Computed values

DFT-PBEsol run on ZrMgTe₂ in P6₃/mmc, at a pressure of 1 GPa (remark: doubtful: the gap is so narrow that the bands may be inverted) finished: hole effective mass m_h* harmonically averaged over directions = 0.739 m_e
TASK run on CdBr₃ in C2 finished: theoretical bandgap = 2.93 eV
BEEF-vdW run on MoW₂ReSe₈ in Imm2 (remark: doubtful: it includes the strain energy of another functional's geometry) finished: enthalpy of formation = -0.41 eV/atom
DFT (r2SCAN) run on GaRe₂C in P6₃/mmc finished: atomic volume = 12.5 A^3/atom
DFT (LDA) run on ZnSn3O4 in P4mm finished: hole effective mass m_h* harmonically averaged over directions = 0.914 m_e
DFT (r2SCAN) run on Na₂SO₃ in P2₁/c finished: atomic volume = 12.8 A^3/atom [measured: Na2SO3 (P-3): volume = 13.10 Å³/atom (diffraction)]
LAK run on Ni₃TiSiGe in P6̄m2 finished: theoretical bandgap = 0.00 eV
SevenNet-0 (machine-learned potential) run on GaAgSO in Pc, P1 configuration, 50% heteroatomic pairs finished: polycrystalline shear wave velocity = 1.855 km/s, Debye characteristic temperature from elastic data = 238.4 K